Simulation summary

## MoSSe (#186)
HSE06@PBE results
computed band gap: 1.14 eV
measured: MoSSe (P3m1): band gap = 1.96 eV (film, 1 layer, 13 K, scanning tunnelling spectroscopy)

## CsCdBr₃ (caesium cadmium bromide) (#221), lattice fixed to that of CsPbBr₃
HSE06@PBE results
computed band gap: 1.32 eV
measured: unstrained CsCdBr3 (P63/mmc): optical gap = 4.1 eV (experimental value quoted from earlier work)

## ZrSe₂ (zirconium(IV) selenide), free-standing 2D crystal
rSCAN results
ionization potential: 6.67 eV

## Hf₂O₈SnTi (#111)
HSE03 results
computed band gap: 4.52 eV

## AlCuPt₂ (#123), uniaxial strain ε = +1.5% along [110]
EAM (force field) results
remark: doubtful: it relaxed to a cell whose proportions differ from the given one's by over 8%
volume: 14.1 Å³ per atom

## elpasolite dicesium sodium yttrium hexachloride
optB88-vdW results
mean electron effective mass: 2.08 electron masses

## tetragonal tungsten silicide (#139), (001)-plane biaxial strain: -0.8%
PBE results
lattice constant a: 3.203 Å
lattice constant c: 7.892 Å
density: 9.842 g/cm³
mean distance to the nearest neighbour: 2.616 Å
shortest distance from Si to its first shell of neighbours: 2.616 Å
longest distance from Si to its first shell of neighbours: 2.638 Å
measured: unstrained WSi2 (I4/mmm): density = 9.86 g/cm³; unstrained WSi2 (MoSi2 type, I4/mmm): a = 3.21 Å

## ReSeTe (#187)
PBE results
density of states within about 0.2 eV of the Fermi level: 0.966 states/eV per atom